Computed values

Within PBE, Cs2FeCdGe6N6 [Fm-3m] is found to have a density of 3.205 g/cm³ and a lattice constant a of 12.55 Å.
Ag [Fm-3m] was studied in GFN1-xTB (tight binding), where its shear modulus (Hill average) equals 24.80 GPa, its Young's modulus (Hill average) equals 69.35 GPa, its elastic constant C11 equals 134.6 GPa, its elastic constant C12 equals 102.7 GPa, its elastic constant C44 equals 33.34 GPa and its Poisson's ratio (Hill average) equals 0.398. Experiment gives Ag (Fm-3m) a shear modulus of 29.5 GPa, a Young's modulus of 76 GPa (fcc, annealed), a C11 of 122.2 GPa, a C12 of 93.4 GPa (fcc, 298 K), a C44 of 44.8 GPa (single crystal, 293 K, ultrasonic) and a Poisson's ratio of 0.37 (fcc, 298 K).
Ba₂CaOsO₆ [Fm3̄m, cubic] (at 3 GPa) was studied in PBE, where its net moment equals 0.19 μB per atom.
A 2D slab of BiSbS₃ was studied in PBE0@PBE, where its ionization potential equals 7.02 eV.
4H-ZnS [P6₃mc, hexagonal] was studied in Stillinger-Weber (force field), where its volume equals 19.7 Å³ per atom. Experimentally, it has a volume of 19.81 Å³/atom (4-layer polytype, diffraction).
CsCl-type NiAl was studied in EAM (force field), where its shear modulus (Hill average) equals 24.29 GPa, its Young's modulus (Hill average) equals 67.39 GPa, its elastic constant C11 equals 104.1 GPa, its elastic constant C12 equals 97.26 GPa, its elastic constant C44 equals 65.40 GPa and its Poisson's ratio (Hill average) equals 0.387. As measured, NiAl (Pm-3m) has a shear modulus of 70 GPa (single crystal, aggregate average of measured single-crystal constants), a Young's modulus of 184 GPa (B2, 298 K), a C11 of 204.6 GPa (single crystal), a C12 of 135.4 GPa (single crystal), a C44 of 116.8 GPa (single crystal) and a Poisson's ratio of 0.31 (CsCl type (B2)).
A 2D slab of InS (+1.5% uniaxial strain in its plane, at right angles to a shortest lattice vector) was studied in PBEsol (remark: doubtful), where its hole mass (harmonic mean over directions) equals 3.297 m_e.
Within r2SCAN, KClF₄ [I4/mcm, tetragonal] is found to have a density of 2.531 g/cm³, a mean distance to the nearest neighbour of 1.963 Å, a lattice constant a of 6.061 Å and a mean distance from the Cl site to its 4 nearest neighbours of 1.815 Å. In experiments on KClF4 (I4/mcm), a = 6.18, c = 10.94 Å (KBrF4 type).
Janus SnSSe was studied in MACE-MPA-0+D3(BJ) (machine-learned potential), where its lowest optical phonon at the zone centre (negative if imaginary) equals 144.3 cm⁻¹.
Within PET-OMat-S (machine-learned potential), MoReS₂Se₂ [P3m1, trigonal] (remark: doubtful: it includes the strain energy of another functional's geometry) is found to have an energy of formation of -0.47 eV per atom.
Within PBEsol+D3, CdZn₃O₄ [P3m1, trigonal] (remark: doubtful: it includes the strain energy of another functional's geometry) is found to have an energy of formation of -1.33 eV per atom.
YSc₂In₂N₅ [R3̄m, rhombohedral] (-0.8% biaxial strain in the (0001) plane) was studied in PBEsol, where its strain normal to the (0001) plane equals 0.431 %.
MnP-type PdGe [Pnma, orthorhombic] was studied in PBEsol, where its density equals 9.403 g/cm³, its mean distance to the nearest neighbour equals 2.487 Å, its lattice constant a equals 5.737 Å, its lattice constant b equals 3.544 Å, its lattice constant c equals 6.219 Å and its mean distance from the Pd site to its 6 nearest neighbours equals 2.565 Å. In the lab, it shows a = 5.782, b = 3.481, c = 6.259 Å (diffraction, on the paper's own axes).
Within r2SCAN, YInAlN3 [P3m1] is found to have a hole mass (harmonic mean over directions) of 0.732 m_e, a shear modulus (Hill average) of 93.64 GPa, a Young's modulus (Hill average) of 242.2 GPa, an elastic constant C11 of 336.1 GPa and an elastic constant C12 of 150.0 GPa.
zinc-blende GaSb [F4̄3m, cubic] was studied in PBE+D3(BJ), where its shear modulus (Hill average) equals 30.97 GPa, its Young's modulus (Hill average) equals 76.91 GPa, its elastic constant C11 equals 78.15 GPa, its elastic constant C12 equals 35.36 GPa, its elastic constant C44 equals 39.68 GPa and its Poisson's ratio (Hill average) equals 0.242. In the lab, it shows a shear modulus of 34.2 GPa (isotropic average of measured elastic constants), a Young's modulus of 85 GPa (polycrystal, 298 K), a C11 of 88.5 GPa (ZnS type, single crystal, adiabatic), a C12 of 40.4 GPa (single crystal, 298 K, adiabatic), a C44 of 44.4 GPa and a Poisson's ratio of 0.3 (sphalerite).
Ga4AlAs5 [R3m] was studied in PET-MAD-S 1.6 (machine-learned potential), where its shear modulus (Hill average) equals 40.37 GPa, its Young's modulus (Hill average) equals 100.2 GPa, its Poisson's ratio (Hill average) equals 0.240, its Vickers hardness (empirical estimate) equals 6.096 GPa, its longitudinal speed of sound in a polycrystal equals 4.886 km/s and its transverse speed of sound in a polycrystal equals 2.856 km/s.
Within PW91, Ba₂La₂MnO₆ [I4/mmm, tetragonal] (-1% uniaxial strain along [110]) is found to have a largest spin moment on one atom of 3.605 μB.
CdZn₃S₃Se [Cm, monoclinic] was studied in PBE, where its transverse speed of sound in a polycrystal equals 2.405 km/s and its elastic Debye temperature equals 284.2 K.
CrSi₂ [Fm3̄m, cubic] was studied in PBE (remark: without LO-TO splitting), where its top optical phonon equals 314 cm⁻¹. In the lab, CrSi2 (P6222) shows a highest zone-centre phonon of 456 cm⁻¹ (the highest Raman-active mode, at 295 K, by Raman spectroscopy, on a single crystal).
Within PBEsol, θ-TaN (+2.4% biaxial strain in the (0001) plane, other dimensions held) is found to have a lowest optical phonon at the zone centre (negative if imaginary) of 493.8 cm⁻¹.
Within PBE, CdZn₂O₃ [C2, monoclinic] is found to have a volume of 13.7 Å³ per atom.
Within GW (G₀W₀@PBE), Ba₂SnTiO₆ [Fm3̄m, cubic] is found to have a computed band gap of 4.26 eV.
Within PBEsol, a 2D slab of Mo₂ReS₆ is found to have a work function of 4.24 eV.
Within r2SCAN, RbBiF₆ [R3̄, rhombohedral] is found to have a static permittivity of 5.4.
W₄N₃ [I4/mmm, tetragonal] was studied in SevenNet-0 (machine-learned potential), where its lowest optical phonon at the zone centre (negative if imaginary) equals -366.1 cm⁻¹.
Within vdW-DF-cx, YI [P3̄m1, trigonal] (remark: without LO-TO splitting) is found to have a top optical phonon of 205 cm⁻¹.
βII-Li₂FeSiO₄ was studied in PBE+U, where its net moment equals 0.50 μB per atom.
Within r2SCAN, Ti₂SnSiO₈ [Pmmm, orthorhombic] (at 16 GPa) is found to have a computed band gap of 1.81 eV.
Sc5InN6 [C2/m] (-1% biaxial strain in the (100) plane) was studied in PBEsol, where its longest distance from Sc to its first shell of neighbours equals 2.250 Å and its strain normal to the (100) plane equals 0.562 %.
RbCs3BrICl2 [P4/mmm] was studied in PET-OMat-S (machine-learned potential), where its energy of formation equals -1.91 eV per atom.
Al₇Ga₂P₃As₆ [Cm, monoclinic] (-4.5% uniaxial strain along [100], other dimensions held) was studied in LDA, where its mean electron mass equals 0.33 electron masses.
LaLuTa₂S₈ [Cm, monoclinic] was studied in PET-OMat-S (machine-learned potential), where its lowest optical phonon at the zone centre (negative if imaginary) equals -46.27 cm⁻¹.